Computed values

[r²SCAN0] Ag8Bi7VF32 (I4/mmm): calculated band gap = 5.11 eV
[DFT-r2SCAN] tetragonal Pt2Si (#139): calculated band gap = 0.00 eV
[DFT-r2SCAN] CaPr7Nb8O32 (C2) (remark: 4f levels left out): calculated band gap = 0.00 eV
[DFT-HSE06] tetragonal NbSmNaKO5 (#129) (remark: 4f levels left out): calculated band gap = 4.95 eV
[DD-r²SCANH with spin-orbit coupling] scheelite-type MoCaO4: calculated band gap = 6.08 eV [experiment: band gap = 4.5 eV (tetragonal scheelite, single crystal, optical absorption)]
[DFT-HSE06] trigonal Sn2CaBa3O6 (#164): calculated band gap = 2.56 eV
[DFT-r2SCAN] MgBeSn2As4 (I-4): calculated band gap = 0.89 eV
[DFT-HSE06] Cs2PdAs2 (Cmcm): calculated band gap = 1.46 eV
[G0W0 with spin-orbit coupling] cubic VCs3Se4 (#217): calculated band gap = 2.99 eV
[DFT-HSE06] hexagonal Ti2SiN (#194): calculated band gap = 0.00 eV
[GW (G0W0@r²SCAN)] NaSi (C2/c): calculated band gap = 2.05 eV
[DFT-r2SCAN] cubic TiSe2 (#227): calculated band gap = 0.00 eV [experiment: TiSe2 (1T, normal state (1x1x1), P-3m1): band gap = 0.07 eV (300 K, earlier equilibrium experiments)]
[DFT-HSE06] monoclinic VSiO3 (#15): calculated band gap = 3.44 eV
[DFT-HSE06] orthorhombic LiRb2PO4 (#36): calculated band gap = 6.35 eV
[DFT-HSE06] KCdCl3 (Pnma): calculated band gap = 5.05 eV
[DFT-HSE06] orthorhombic Gd2SrO4 (#62): calculated band gap = 5.04 eV
[DFT-r2SCAN] Li2Pd13 (P-1): calculated band gap = 0.00 eV
[DFT-HSE06] triclinic Tl2GeS3 (#2): calculated band gap = 2.39 eV [experiment: band gap = 2.3 eV]
[r²SCAN+rVV10] trigonal CdGeTeO6 (#149): calculated band gap = 2.70 eV
[DFT-HSE06] rhombohedral MgZrB2O6 (#148): calculated band gap = 6.07 eV
[r²SCAN+rVV10] rhombohedral ordered BaSe0.5S0.5 (#166): calculated band gap = 2.36 eV
[DFT-HSE06] Mg2SnGeN4 (Pc): calculated band gap = 3.08 eV
[DFT-r2SCAN] tetragonal Be2Ta3 (#127): calculated band gap = 0.00 eV [experiment: band gap = 0 eV (tetragonal, a metal, no gap)]
[r²SCANh] chalcopyrite CuGaTe2 (I-42d): calculated band gap = 1.34 eV [experiment: band gap = 1.24 eV (300 K, p-type)]
[DFT-HSE06] tetragonal Al3AgAs2Se2 (#115): calculated band gap = 2.11 eV
[DFT-r2SCAN] BiAsO4 (I41/a): calculated band gap = 3.55 eV
[DFT-HSE06] orthorhombic RhSiTe (#61): calculated band gap = 0.65 eV
[DFT-HSE06] cubic Mg6GeO8 (#225): calculated band gap = 6.18 eV
[r²SCAN+rVV10] monoclinic ZrCd3Ag8Ge4Te12Se4 (#8): calculated band gap = 0.00 eV
[DFT-HSE06] orthorhombic Ti2AlO5 (#63): calculated band gap = 0.40 eV
[DFT-HSE06] ilmenite-type MgSnO3 (R-3): calculated band gap = 4.59 eV [experiment: MgSnO3 (phase not stated): optical gap = 3.38 eV (film, direct allowed, spray-deposited from 1:1 Mg:Sn solution, annealed at 500 C, Tauc plot)]
[QSGW] rhombohedral CaSnB2O6 (#148): calculated band gap = 8.53 eV